DFT results

Compound & Symmetry & Case & Theory & Remark & Result & experiment \\
\hline
Sn$_3$O$_4$ & No. 14 & Sb on the Sn site ($\mathrm{Sb_{Sn}}$) (3-fold site), sublattice concentration 1/12 & DFT-r2SCAN & - & computed widest gap near the Fermi level 1.208 eV; computed gap between filled and empty levels 0.000 eV & Sn3O4 (P21/c): band gap = 2.46 eV (powder, nanostructure, UV-vis diffuse reflectance) \\
Co2Pd2Ni3 & Imm2 & - & DFT (LDA) & - & density of states within about 0.2 eV of the Fermi level 1.167 states/eV per atom; spin polarisation near the Fermi level -74.59 %; largest spin moment on one atom 1.790 μB & - \\
HfS(110) slab & No. 109 & slab thickness = 8.3 Å & DFT (LDA) & doubtful: it includes the strain energy of another functional's geometry & surface energy 2.1 J/m2 & - \\
Ag2TeS & Pc & neutral S vacancy, 32-atom cell, from the pure elements & DFT-HSE06 & doubtful: it includes the strain energy of another functional's geometry & formation energy 0.4 eV & - \\
WO2Cl2 & Cc & - & r²SCAN+rVV10 & - & formation energy -1.8 eV/atom & WO2Cl2 (phase not stated): formation enthalpy = -780 kJ/mol (298 K) \\
AgHgPS4 & Pc & neutral P vacancy, 28-atom cell & DFT-PBEsol & - & mean outward shift of the defect site's first shell of neighbours -0.505 Å; largest shift of a host atom 1.902 Å & - \\
K$_3$F$_2$Br & No. 71 & S on the Br site ($\mathrm{S_{Br}}$), sublattice concentration 1/5 & r²SCAN+D4 & - & computed widest gap near the Fermi level 3.511 eV; computed gap between filled and empty levels 0.966 eV & - \\
CaPb$_2$Br$_6$ & No. 12 & sheet, 1 ML & rVV10 & - & ionization potential 7.1 eV & - \\
PtAgBi$_2$(10-10) slab & No. 164 & slab thickness = 11.5 Å & HSE12 & - & density of states within about 0.2 eV of the Fermi level 0.310 states/eV per atom & - \\
Mo2SSe2Te & Cm & sheet, 4 layers & r²SCAN+D3(BJ) & - & computed smallest direct gap 0.815 eV & - \\
IrIn$_2$O$_6$ & No. 58 & neutral F interstitial defect ($\mathrm{F_{i}}$), 36-atom supercell & HISS & doubtful: the run may have ended in a false, metastable or unconverged electronic or spin state & density of states within about 0.4 eV of the Fermi level 0.167 states/eV per atom & - \\
Zr$_2$Si & No. 140 & Nb on the Zr site ($\mathrm{Nb_{Zr}}$), sublattice concentration 1/16 & mBEEF & - & density of states within about 0.4 eV of the Fermi level 0.521 states/eV per atom & - \\